Calculations on HfSiSe4 in I41/amd with r2SCAN (remark: without LO-TO splitting) yield a maximum zone-center phonon frequency (no LO-TO splitting) of 470 cm^-1.
With r2SCAN, we obtain for Sn3Si4C3 in R3m (+1% biaxial strain in the (0001) plane) an out-of-plane strain normal to (0001) of -0.447 %.
With r2SCAN, we obtain for CsKCd2Cl4Br2 in I4/mmm a mass density of 3.841 g cm⁻³, an average distance from each atom to its closest neighbor of 2.861 Å, an a-axis lattice constant of 7.400 Å, a unit cell dimension c of 11.03 Å, a mean interatomic distance between cesium and its 12 nearest neighbouring atoms of 3.767 Å and a mean interatomic distance between potassium and its 12 nearest neighbouring atoms of 3.767 Å.
With HSE06, we obtain for GaBP2 in P-4m2 (+1.6% uniaxial strain along [100]) a calculated VBM–CBM gap of 1.2 eV.
With HSE06, we obtain for LaNi4Al in Cmmm a V/N of 15 Å³/atom.
Calculations on Mg3Pd6Ag2Au in C2/m (+1.6% biaxial strain in the (001) plane) with optB88-vdW yield a mean density of states in a window of roughly ±0.4 eV centred on E_F of 0.380 states/eV per atom.
Calculations on AgZn2AlS4 in I-42m with vdW-DF-cx yield a hole eff. mass (directional harmonic avg.) of 0.576 m0.
Calculations on ordered Si0.5Ge0.375Sn0.125 in Pm with r2SCAN yield a formation energy per atom of 0.1 eV atom⁻¹.
With HSE12s, we obtain for ordered Si2.5Ge1.5C in R3m (at 2 GPa) a mean density of states in a window of roughly ±0.2 eV centred on E_F of 0.083 states/eV per atom.
Calculations on Zn2Al3InO8 in R-3m with PBEsol yield a lowest optical-branch frequency at the BZ center (negative for an imaginary mode) of 134.2 cm^-1, a mean clamped-ion dielectric constant of 3.814, a directionally averaged long-wavelength refractive index of 1.953 and an optical anisotropy Δn (n_e − n_o) of 0.085.
Calculations on CsAuZnSe2 in Cmme (+1.12% shear strain between [001] and [100]) with HSE12 yield a calculated VBM–CBM gap of 3.1 eV.
With r2SCAN, we obtain for ScAgSSe in Cm (remark: without LO-TO splitting) a maximum zone-center phonon frequency (no LO-TO splitting) of 306 cm^-1.
Calculations on CaZrN2 in R-3m (at 8 GPa) with M06-SX yield a calculated minimum vertical band gap of 2.351 eV.
Calculations on AlN in R3m (+1.6% uniaxial strain along [0001]) with r2SCAN yield a lowest optical-branch frequency at the BZ center (negative for an imaginary mode) of 143.0 cm^-1, an orientation-averaged phonon thermal conductivity at 300 K of 214.3 W/(m K), a lattice thermal conductivity perpendicular to the c axis at 300 K of 238.9 W/(m K) and a direction-averaged lattice contribution to the thermal conductivity at 300 K with every element isotopically pure of 214.6 W/(m K). In experiments on unstrained AlN (hexagonal, P63mc), the thermal conductivity is 285 W/(m K). In experiments on unstrained AlN (wurtzite, P63mc), the thermal conductivity is 180 W/(m K) (ceramic).
With PET-OMAD-S (machine-learned potential), we obtain for zinc-blende InN a bulk modulus B_0 of 131 GPa. Experiment gives InN (wurtzite, P63mc) a bulk modulus of 125 GPa (X-ray diffraction).
With rVV10, we obtain for CuAgN2C2O2 in C2/m a hole eff. mass (directional harmonic avg.) of 0.997 m0, a Voigt–Reuss–Hill shear modulus of 8.25 GPa, a Hill Young's modulus E_H of 22.23 GPa, a maximum phonon frequency at Γ (simulation cell) of 2101 cm^-1 and a ν_VRH of 0.347.
With PBEsol, we obtain for CaAu3B in P-6m2 a formation energy per atom of -0.1 eV atom⁻¹.
Calculations on RbTaN2 in R-3m with SevenNet-0 (machine-learned potential) yield a Voigt–Reuss–Hill shear modulus of 60.82 GPa, a Hill Young's modulus E_H of 159.2 GPa, a stiffness matrix element C11 of 276.4 GPa, a stiffness matrix element C12 of 123.5 GPa, a stiffness matrix element C13 of 57.05 GPa and a stiffness matrix element C33 of 239.6 GPa.
With HSE06, we obtain for SrMgSSe in R3m a calculated minimum vertical band gap of 3.636 eV.
With PBEsol, we obtain for Ga2AlBP4 in P3m1 (+3% biaxial strain in the (10-10) plane, other dimensions held) (remark: without LO-TO splitting) a maximum zone-center phonon frequency (no LO-TO splitting) of 647 cm^-1.
Calculations on Hf6Mo2WPd3 in Cmmm with r2SCAN yield a formation energy per atom of -0.4 eV atom⁻¹.
With LAK, we obtain for ordered In0.5Ga0.5N in R-3m a calculated minimum vertical band gap of 1.482 eV. In the lab, In0.5Ga0.5N (alloy, wurtzite, P63mc) shows a band gap of 1.75 eV (film, 295 K, optical absorption).
With MS-PBEl, we obtain for Rb2CdF6 in Fm-3m (remark: doubtful: a missing or small moment may come from starting with too little spin, or none) a mean density of states in a window of roughly ±0.2 eV centred on E_F of 1.099 states/eV per atom.
With HSE06, we obtain for CaSiP2O8 in C2/m a calculated VBM–CBM gap of 7.5 eV.
With HSE06, we obtain for YZnSi in I41md a V/N of 20 Å³/atom.
Calculations on ZrV2C2 in R-3m with PBEsol (remark: without LO-TO splitting) yield a maximum zone-center phonon frequency (no LO-TO splitting) of 613 cm^-1.
Calculations on YTiMoIr2 in I-4m2 with r2SCAN yield a 300 K lattice-scattering resistivity in the basal plane of 26.01 μΩ·cm, a phonon-limited resistivity along the c axis at 300 K of 40.12 μΩ·cm, an electron-phonon mass enhancement parameter λ of 0.436 and an average distance an electron travels between collisions at 300 K of 5.669 nm.
With r2SCAN, we obtain for CaMgCu in I4mm a ρ(300 K) of 15 μΩ·cm.
Calculations on YGa6AlN8 in P-42m with HSE06 yield a calculated VBM–CBM gap of 3.1 eV.
Calculations on TaNb2 in P4/mmm with HSE06 yield a mean density of states in a window of roughly ±0.4 eV centred on E_F of 1.161 states/eV per atom and a maximum phonon frequency at Γ (simulation cell) of 205.5 cm^-1.
With r2SCAN, we obtain for In2GaAsPSb in Cm (+1.12% shear strain between [100] and [010]) an average distance from each atom to its closest neighbor of 2.506 Å, a minimum first-shell distance around As of 2.517 Å and a d_max from As to its first coordination shell of 2.651 Å.
Calculations on VPdPt2 in P4/mmm with WC yield a mean density of states in a window of roughly ±0.4 eV centred on E_F of 1.041 states/eV per atom, a near-E_F spin polarization of 68.02 % and a largest atomic spin magnetic moment of 1.351 μB.